Calculated properties

PET-OMat-S (machine-learned potential) predicts that Ru2Co3Cu5 [P-6m2, hexagonal] (ε_biax = +1% in the (10-10) plane) has a volume of 12 Å³ per atom.
In experiments on KSnF3 (P-1), the volume is 19.00 Å³/atom (293 K, diffraction). SevenNet-l3i5 (machine-learned potential) predicts that KSnF3 [Pm-3m, cubic] has a volume of 21 Å³ per atom.
Stillinger-Weber (force field) gives ordered Cd0.5Zn0.5S0.5Se0.5 [P3m1, trigonal] (ε_biax = +2.4% in the (0001) plane) a volume of 25 Å³ per atom.
revPBE predicts that ordered In0.2Ga0.4Al0.4As [I-4m2, tetragonal] (ε_biax = +1% in the (001) plane) has a volume of 26 Å³ per atom.